Computed values

compound & symmetry & case & method & remark & result & observed \\
\hline
hexagonal tin germanide SnGe & P6$_{3}$mc & - & PBE & - & transverse speed of sound in a polycrystal 2.321 km/s; elastic Debye temperature 247.2 K & - \\
Ti$_{2}$Cl$_{3}$Br$_{3}$ & - & freestanding sheet, strained +0.5% along both in-plane axes & PBEsol & - & net moment 0.25 μB/atom & - \\
trigonal niobium tungsten molybdenum selenide NbWMo$_{2}$Se$_{8}$ & P3m1 & at p = 8 GPa & PBE+D3(BJ) & - & volume 18.0 Å³/atom & - \\
PtAgRh3 & R3m & - & PBE & - & density of states within about 0.2 eV of the Fermi level 1.536 states/eV per atom & - \\
trigonal magnesium zinc oxide MgZnO$_{2}$ & P3m1 & at p = 1.5 GPa & HSE06@PBE & - & calculated band gap 3.63 eV & MgZnO2 (alloy, P63mc): band gap 4.5 eV (film) \\
orthorhombic K$_{2}$MnPI & Ima2 & under biaxial strain of +1% in the (100) plane & PBE & not the ground state; doubtful & hole mass (harmonic mean over directions) 2.456 m_e & - \\
orthorhombic CrGe$_{2}$S$_{3}$ & Immm & uniaxial strain ε = -1.2% along [001] & LDA & - & density of states within about 0.2 eV of the Fermi level 0.259 states/eV per atom; spin polarisation near the Fermi level 99.85 %; largest spin moment on one atom 3.933 μB & - \\
Rb2VPAs & Immm & - & PBEsol & - & net moment 0.41 μB/atom & - \\